Calculated properties

QSGW with the vertex predicts that C₆O₃N₆ (space group P6₃/m) has a quasiparticle band gap from QSGW including vertex corrections of 7.83 eV and an E_g^dir (QSGW + vertex) of 7.83 eV.

hybrid DFT (HSE06) gives PbS₂ (space group P3̄m1) a calculated E_g (direct) of 0.98 eV and a calculated band gap with SOC of 0.91 eV.

r2SCAN+rVV10 predicts that K₂Sn₂S₅ (space group C2/c) has a bulk modulus B_0 of 31 GPa.

r2SCAN+U predicts that NiAsO3 (space group R3) has an average volume per atom of 10.3 Å3/atom.

hybrid DFT (HSE06) gives CaMn₂SnO₆ (space group R3) a calculated electronic band gap of 2.62 eV.

DFT (r2SCAN) gives rorisite (CaClF) (space group P4/nmm) a shear modulus of 30 GPa and a Young's modulus E of 75 GPa.

DFT (r2SCAN) predicts that Ni10ZnP3 (space group P-3m1) has a net magnetic moment μ of 0.00 μB/atom.

DFT (r2SCAN) predicts that the Fe₂MnGa(0 1 0) surface (space group Immm) has a work function φ of 4.35 eV.

DFT (r2SCAN) gives CaAgPO₄ (space group Cmcm) a bulk modulus B_0 of 103 GPa.

DFT (r2SCAN) predicts that CeCrB₄ (space group Pbam) has a shear modulus of 196 GPa and a Young's modulus E of 442 GPa.

HSE06 with spin-orbit coupling gives TlGaSe₂ (space group I4/mcm) a calculated electronic band gap of 0.73 eV. As measured, TlGaSe2 (C2/c) has a band gap of 1.93 eV.

HSE06, with r2SCAN's spin-orbit correction predicts that ordered Hg₀.₂₅Cd₀.₇₅Te (space group I4̄2m) has a calculated band gap E_g in the photovoltaic cell of 0.89 eV. Measurements on Hg0.25Cd0.75Te (alloy, F-43m) find an optical gap of 1.03 eV (film, electrodeposited, annealed at 300 C, optical absorption).

evGW0 gives Al₂Se₃ (space group Cc) a calculated electronic band gap of 3.72 eV. In experiments on Al2Se3 (Cc), the band gap is 3.1 eV.

hybrid DFT (HSE06) gives Gd₃YO₆ (space group Ia3̄) a Young's modulus calculated with HSE06 of 163 GPa, a modulus of rigidity from HSE06 of 62 GPa, a B (HSE06) of 142 GPa and a specific modulus of elasticity of 23.2 GPa cm³/g.

hybrid DFT (HSE06) predicts that CdZnMnTe3 (space group Imm2) has a calculated electronic band gap of 2.29 eV.

r2SCAN+rVV10 predicts that the Ca₃TeO₆(1 0 0) surface (space group P2₁/c) (remark: perhaps lowered by a distortion) has a surface energy γ of 1.50 J m⁻².

DFT (r2SCAN) gives the CePd₂Al₂(1 0 0) surface (space group P4/nmm) a work function φ of 3.90 eV.

r2SCAN+rVV10 predicts that MnSb₂F₁₂ (space group P1̄) has an E_exf of 18.0 meV/Å^2.

DFT (r2SCAN) gives beta-FeB (space group Pnma) a net magnetic moment μ of 0.00 μB/atom. As measured, it has a saturation moment per atom of 0.56 μB (extrapolated to 0 K).

r2SCAN+rVV10 predicts that LaZn2PN4 (space group I-42m) has a D_calc of 6.26 g/cm³, a ΔE vs. competing phases of -67 meV atom⁻¹ and a cohesive energy per atom of 4.73 eV atom⁻¹.

r2SCAN+rVV10 gives the alpha-CoSn₃(1 0 0) surface a surface energy γ of 0.70 J m⁻².

DFT (r2SCAN) predicts that MnGaAl2 (space group I4/mmm) has a shear modulus of 54 GPa and a Young's modulus E of 135 GPa.

r2SCAN+rVV10 predicts that CrNb₃S₆ (space group P6₃22) has an average volume per atom of 17.4 Å3/atom.

DFT (r2SCAN) predicts that Pr₄CoSn₈ (space group Pmm2) has a D_calc of 7.39 g/cm³, a ΔE vs. competing phases of 1 meV atom⁻¹ and a N(E_F) of 0.41 per eV per atom.

DFT (r2SCAN) gives ZrFe3Ge2 (space group P6/mmm) a FM stabilisation energy with both spin configurations on a common structure of -105.9 meV per magnetic atom, a change in ferromagnetic stabilization energy per 1% increase in volume of 1.45 meV per magnetic atom, a relative volume excess of the ferromagnetic state over the antiparallel spin state of 0.54 % and a ratio of magnetic moment magnitudes, parallel to antiparallel spin order of 1.02.

r2SCAN+rVV10 predicts that vacancy-ordered double perovskite Rb2TeCl6 (space group Fm-3m) has an average volume per atom of 29.0 Å3/atom. In experiments on it, the volume is 29.66 Å³/atom (diffraction).

r2SCAN+DMFT at 600 K with a fixed double counting, paramagnetic gives Ca₂CoRu₃Ge₄ (space group P4̄m2) a DMFT spectral gap in the paramagnetic state of 0.0 eV, a m*/m_band (DMFT) of 1.17, an instantaneous local moment (DFT+DMFT) of 1.445 μB and a DMFT persistent local moment of 0.13 μB.

r2SCAN+rVV10 gives MgMnTe2 (space group P-4m2) a shear modulus of 12 GPa and a Young's modulus E of 34 GPa.

r2SCAN+U gives Ag₂MnF₆ (space group P3̄) a net magnetic moment μ of 0.33 μB/atom.

r2SCAN+rVV10 predicts that the Ba₂Sb₂O₇(1 2 1) surface (space group Imma) (remark: may be polar) has a surface energy γ of 1.43 J m⁻².

DFT (r2SCAN) predicts that Ta₃Co₃C (space group Fd3̄m) has a net magnetic moment μ of 0.61 μB/atom.

DFT (r2SCAN) predicts that the (0001) surface of ilmenite-type ZnSnO3 (space group R-3) has a surface energy γ of 0.55 J m⁻².